DFT results

cadmoselite (CdSe), +1% uniaxial deformation along [0001] by LDA → energy relative to the unstrained cell 0.498 meV/atom, uniaxial stress, positive in tension 0.654 GPa
Nb1 Si4 Ti1 in P2_1/m, #11 by PBEsol → density of states within about 0.4 eV of the Fermi level 0.423 states/eV per atom
Au1 S5 Sb1 Sn2 in P3m1, #156 by PBE → density of states within about 0.2 eV of the Fermi level 0.510 states/eV per atom
Ga2 O6 Pb1 Sr1 in R-3, #148, at 3 GPa by PBEsol (remark: doubtful) → hole mass (harmonic mean over directions) 2.346 m_e
Mo1 Pt2 in Immm, #71 by PET-OMAD-S (machine-learned potential) → volume 14.9 Å³/atom; vs lab value: volume = 15.06 Å³/atom (diffraction)
Ce1 La1 O3 in P3m1, #156, +2.4% biaxial (0001) strain at constant perpendicular cell length by PBEsol+D3(BJ) → net magnetic moment 0.20 μB/atom
Mo1 Se2 Te2 W1 in P-6m2, #187, uniaxial ε_[1-100] = +2.25%, ε⊥ = 0 by LAK → hole mass (harmonic mean over directions) 0.993 m_e
ordered Si0.5Ge0.5O2 in P-42_1m, #113 by PBEsol → density 5.240 g/cm³, mean distance to the nearest neighbour 1.801 Å, lattice constant a 4.319 Å, lattice constant c 5.596 Å, mean distance from the Si site to its 6 nearest neighbours 1.804 Å
Cl5 I1 Na6 in Cmmm, #65 by PBEsol → lattice constant a 5.793 Å, lattice constant b 17.17 Å, lattice constant c 5.784 Å, density 2.552 g/cm³, mean distance to the nearest neighbour 2.796 Å, shortest distance from I to its first shell of neighbours 2.892 Å
Ge1 O8 Si2 Sn1 in C2/m, #12 by r2SCAN → volume 9.2 Å³/atom
ordered AlP0.5As0.5 in Pmn2_1, #31, using the Ga2PAs cell parameters by HSEsol → theoretical smallest direct gap 2.310 eV
ordered Hf0.5Ti0.5O2 in Pc, #7, -1% biaxial strain parallel to (010) by PET-OMat-S (machine-learned potential) → volume 10.9 Å³/atom